Calculated properties

In3GaAlN5 [No. 160]
functional: vdW-DF3-opt2
V/N: 14 Å3/atom

Ca2RhN2 [No. 139]
functional: SevenNet-l3i5 (machine-learned potential)
V/N: 16 Å3/atom

WSi3O8 [No. 71]
functional: r2SCAN+D3(BJ)-ATM
V/N: 9 Å3/atom

ZrMo2SiC4 [No. 156]
functional: PET-OMat-S (machine-learned potential)
V/N: 13 Å3/atom

Hf2Ge [No. 140], +4.5% uniaxial strain along [100]
functional: hybrid DFT (HSE06)
V/N: 20 Å3/atom

La3YO [No. 221]
functional: WC
V/N: 26 Å3/atom

In4AsPBi2 [I-4]
functional: rev-vdW-DF2
V/N: 33 Å3/atom

Mg2CdHgSe4 [No. 6], +1.5% biaxial strain in the (100) plane
functional: DFT (r2SCAN)
V/N: 29 Å3/atom

ZnPt2In [No. 25], +0.5% biaxial strain in the (010) plane
functional: hybrid DFT (HSE06)
V/N: 16 Å3/atom

Li2AuAs [P63/mmc]
functional: DFT-PBEsol
V/N: 17 Å3/atom

chalcopyrite MgGeSb2
functional: TM
V/N: 31 Å3/atom

L10 NiFe [No. 123]
functional: optPBE-vdW
V/N: 11 Å3/atom
expt.: volume 11.49 Å³/atom (diffraction)

SiC [P3m1]
functional: DFT (r2SCAN)
V/N: 10 Å3/atom
expt.: SiC (27-layer polytype, R3m): volume 10.34 Å³/atom (diffraction)

NaLiGa2Te4 [No. 82]
functional: DFT (r2SCAN)
V/N: 32 Å3/atom

MgCdSTe [P3m1]
functional: DFT-PBEsol
V/N: 28 Å3/atom

MgZnTe2 [P-4m2], -1.2% uniaxial strain along [001]
functional: DFT (r2SCAN)
V/N: 31 Å3/atom